PtNi3S6 (R3) was studied in DFT (r2SCAN), where its lattice parameter along the a axis equals 5.869 Å, its lattice constant c equals 15.58 Å, its ρ equals 6.040 g/cc and its mean nearest-neighbor separation equals 2.298 Å. In the lab, NbTe2 (C2/m) shows a = 19.39, b = 3.642, c = 9.375 Å (distorted 1T (1T') monoclinic, 300 K, X-ray diffraction, on the paper's own axes) and a density of 7.6 g/cm³. monoclinic niobium ditelluride was studied in r2SCAN+D3(BJ), where its lattice parameter along the a axis equals 14.67 Å, its b lattice parameter equals 3.665 Å, its lattice constant c equals 9.390 Å, its ρ equals 7.324 g/cc, its mean nearest-neighbor separation equals 2.741 Å and its cell angle beta (conventional cell) equals 110.3 °. Hf5Te4 (I4/m) was studied in DFT (r2SCAN), where its lattice parameter along the a axis equals 10.70 Å, its lattice constant c equals 3.787 Å, its ρ equals 10.74 g/cc, its mean nearest-neighbor separation equals 2.923 Å, its distance from hafnium to the closest atom in its first coordination shell equals 2.902 Å and its first-shell Hf bond distance (max.) equals 3.787 Å. Within DFT (r2SCAN), NiAgSn6 (R-3) is found to have a lattice parameter along the a axis of 6.445 Å, a lattice constant c of 16.18 Å, a ρ of 7.519 g/cc and a mean nearest-neighbor separation of 2.572 Å. CrRh2Te4 (C2/m) was studied in DFT (PBEsol), where its lattice parameter along the a axis equals 12.78 Å, its b lattice parameter equals 4.016 Å, its lattice constant c equals 6.970 Å, its ρ equals 8.402 g/cc, its mean nearest-neighbor separation equals 2.656 Å and its cell angle beta (conventional cell) equals 121.9 °. Within hybrid DFT (HSE06), InGaO3 (P6_1) is found to have a lattice parameter along the a axis of 6.039 Å, a lattice constant c of 15.21 Å, a ρ of 4.823 g/cc, a mean nearest-neighbor separation of 1.881 Å, a distance from oxygen to the closest atom in its first coordination shell of 1.819 Å and a first-shell O bond distance (max.) of 1.895 Å. Within hybrid DFT (HSE06), CdHgS2 (Pna2_1) ((001) in-plane biaxial strain of +0.75%) is found to have a lattice parameter along the a axis of 7.295 Å, a b lattice parameter of 8.416 Å, a lattice constant c of 6.764 Å, a ρ of 6.032 g/cc, a mean nearest-neighbor separation of 2.559 Å and a distance from mercury to the closest atom in its first coordination shell of 2.568 Å. Within DFT (PBEsol), LiHfRhGe (F-43m) is found to have a lattice parameter along the a axis of 6.166 Å, a ρ of 10.23 g/cc and a mean nearest-neighbor separation of 2.670 Å.